| Formula | Symmetry | System | Functional | Remark | Highest Γ-point phonon frequency [1/cm] | measured |
|---|---|---|---|---|---|---|
| ZrNAt | Pmmn | - | rev-vdW-DF2 | without LO-TO splitting | 611 | - |
| ZrCdAl2 | P4/mmm | - | MACE-MPA-0 (machine-learned potential) | without LO-TO splitting | 269 | - |
| PbSnZnSe3 | I4mm | - | SevenNet-0 (machine-learned potential) | without LO-TO splitting | 178 | - |
| Y3Cu4As4 | Immm | - | PET-OMat-S (machine-learned potential) | without LO-TO splitting | 284 | - |
| Cd3ZnSeTe3 | P3m1 | - | DFT-r2SCAN | without LO-TO splitting | 191 | - |
| Mg2FeH6 | Fm-3m | +4.5% shear strain between [110] and [001] | DFT-PBEsol | without LO-TO splitting | 1923 | unstrained Mg2FeH6 (Fm-3m): highest zone-centre phonon 1873 cm⁻¹ (Raman and inelastic neutron scattering) |
| Zn4Ag3 | I4/mmm | - | PET-OMAD-S (machine-learned potential) | doubtful: it relaxed to a cell whose proportions differ from the given one's by over 8%; without LO-TO splitting | 165 | - |
| TiFe3Al2 | P4/mmm | - | DFT-PBEsol | without LO-TO splitting | 362 | - |
| ZrCuAl | P-62m | - | DFT-PBEsol | without LO-TO splitting | 342 | - |
| Tl2MgH4 | I4/mmm | - | MACE-MPA-0 (machine-learned potential) | without LO-TO splitting | 1211 | - |
| MgCd7S4Se4 | P3m1 | - | PET-OMat-S (machine-learned potential) | without LO-TO splitting | 303 | - |
| C2N2Se | Cmce | external pressure of 4 GPa | rVV10 | without LO-TO splitting | 2205 | - |